First-principles data

With PBEsol, we obtain for TiNbSi2 (space group Cmmm) (+2.4% biaxial strain in the (001) plane, other dimensions held) a frequency of the lowest Γ-point optical mode (negative values denote imaginary frequencies) of 54.55 cm^-1.
Calculations on TiHf3N4 (space group R-3m) (+2.4% biaxial (10-10) strain at constant perpendicular cell length) with PBEsol yield a density of states N(E) averaged over approximately EF ± 0.2 eV of 0.331 states/eV per atom, an elastic strain energy of 25.46 meV atom⁻¹ and a direction-averaged in-plane stress σip (positive for tension) of 14.51 GPa.
With GFN1-xTB (tight binding), we obtain for Ni3PtSi4 (space group Pm) ((001) plane strained biaxially by +0.75%) (remark: doubtful: it relaxed to a cell whose proportions differ from the given one's by over 8%) an elastic strain energy of 0.387 meV atom⁻¹ and a direction-averaged in-plane stress σip (positive for tension) of 0.708 GPa.
Calculations on Sn3STe2 (space group P-3m1) (uniaxial [0001] strain of -1%) with SevenNet-0 (machine-learned potential) (remark: without LO-TO splitting) yield a maximum zone-center phonon frequency (no LO-TO splitting) of 186 cm^-1.
With PBE, we obtain for WZrN2 (space group R-3m) a density of states N(E) averaged over approximately EF ± 0.2 eV of 0.443 states/eV per atom and an average Fermi velocity of 6.295 10⁵ m/s.
With SevenNet-l3i5 (machine-learned potential), we obtain for NaCl-type SmO (pressurized to 6 GPa) a V/N of 14.7 Å^3/atom. Experiment gives SmO (Fm-3m) at ambient pressure a volume of 15.52 Å³/atom (diffraction).
Calculations on SiGe (space group Pmma) ((100) plane strained biaxially by -2%) with PET-OMAD-S (machine-learned potential) yield a V/N of 20.7 Å^3/atom.
Calculations on Mg3CdS2Se2 (space group P3m1) (pressurized to 8 GPa) with RPBE yield a C33 of 93.56 GPa and a C44 of 10.31 GPa.
Calculations on CdSiSe2 (space group P-6m2) (uniaxial [0001] strain of -1%) with rev-vdW-DF2 yield a mean lateral strain ε_lat of 0.337 %.
With r2SCAN, we obtain for Sb (space group Im-3m) a density of states N(E) averaged over approximately EF ± 0.2 eV of 0.592 states/eV per atom.
Calculations on cubic BiRb3 (uniaxial [111] strain of -0.75%) with PET-OMat-S (machine-learned potential) yield an elastic strain energy of 0.182 meV atom⁻¹ and a σ_uniaxial (tensile > 0) of -0.158 GPa.
With HSE06, we obtain for α-CsCl ((001) plane strained biaxially by +1.5%) a calculated minimum direct band gap of 6.519 eV. As measured, unstrained CsCl (Pm-3m) has a band gap of 8.3 eV.
Calculations on GeSi7 (space group Pmm2) (at 2 GPa) with HSE06 yield a calculated minimum direct band gap of 1.212 eV.
With LDA, we obtain for CSi5N8 (space group I-4) (uniaxial [001] strain of -1.5%) an electron effective mass m* of 0.54 m_0.
Calculations on AlInP2 (space group P3m1) with PBE0@PBE yield a calculated minimum direct band gap of 3.059 eV. When Al0.5In0.5P (alloy, F-43m) is measured, the smallest direct gap is 2.69 eV (film, 5 K).
Calculations on Sc2Ge2Se5 (space group P-3m1) with PBE+D2 yield a formation energy per atom of -0.98 eV/atom.
With PBEsol, we obtain for Ga3InN4 (space group P3m1) (uniaxial [0001] strain of -3%) a mean lateral strain ε_lat of 0.772 %.
Calculations on GaAlN2 (space group P3m1) (+3.6% biaxial strain in the (0001) plane, other dimensions held) with MACE-MPA-0+D3(BJ) (machine-learned potential) yield an elastic strain energy of 37.97 meV atom⁻¹ and a direction-averaged in-plane stress σip (positive for tension) of 14.55 GPa.
Calculations on half-Heusler IrMnSb (space group F-43m) with PBEsol yield a density of states N(E) averaged over approximately EF ± 0.2 eV of 0.433 states/eV per atom, an average Fermi velocity of 4.287 10⁵ m/s, a spin polarisation of the electronic states near the Fermi level of 66.36 % and a maximum spin magnetic moment on a single atom of 3.203 μB.
Calculations on GaB5N4P2 (space group Cm) with PET-OMAD-S (machine-learned potential) (remark: doubtful: it includes the strain energy of another functional's geometry) yield a formation energy per atom of -0.34 eV/atom.
Calculations on Co2CS (space group Pmn21) with SevenNet-l3i5 (machine-learned potential) yield a V/N of 11.1 Å^3/atom.
With LDA, we obtain for TiNbRu2 (space group Fm-3m) an average Fermi velocity of 3.392 10⁵ m/s.
With PBEsol, we obtain for B2CS (space group R3m) (+2.4% biaxial strain in the (11-20) plane) a V/N of 9.3 Å^3/atom.
With PBEsol, we obtain for Ta4WMo3N8 (space group C2/m) (+2.25% biaxial strain in the (010) plane, other dimensions held) a calculated energy gap of 0.00 eV.
With PBE, we obtain for WHfN2 (space group P-6m2) a formation energy per atom of -0.87 eV/atom.
Calculations on SnSiO4 (space group Cmmm) (+2.25% shear deformation between [001] and [010]) with rigid-ion Morse (force field) yield an elastic strain energy of 0.598 meV atom⁻¹ and a shear component of the stress tensor of 0.925 GPa.
With PBE, we obtain for Y2O3 (space group P6/mmm) (P321 before optimization) (remark: doubtful: it includes the strain energy of another functional's geometry) an energy relative to the P-3m1 phase of 142.1 meV atom⁻¹.
With HSEsol, we obtain for a sheet of Sn4S5Se3 (remark: doubtful) an ionisation energy of 6.68 eV.
Calculations on WMoRu6 (space group P-6m2) with PET-OMAD-S (machine-learned potential) (remark: without LO-TO splitting) yield a maximum zone-center phonon frequency (no LO-TO splitting) of 254 cm^-1.
With r2SCAN, we obtain for SrCaTi2O6 (space group Imm2) a V/N of 11.6 Å^3/atom.
With PET-OMat-S (machine-learned potential), we obtain for wurtzite SiC ((0001) plane strained biaxially by +1.5%) an elastic strain energy of 8.303 meV atom⁻¹ and a direction-averaged in-plane stress σip (positive for tension) of 8.195 GPa.
With PBE, we obtain for wurtzite AlN (space group P63mc) an electron effective mass m* of 0.29 m_0.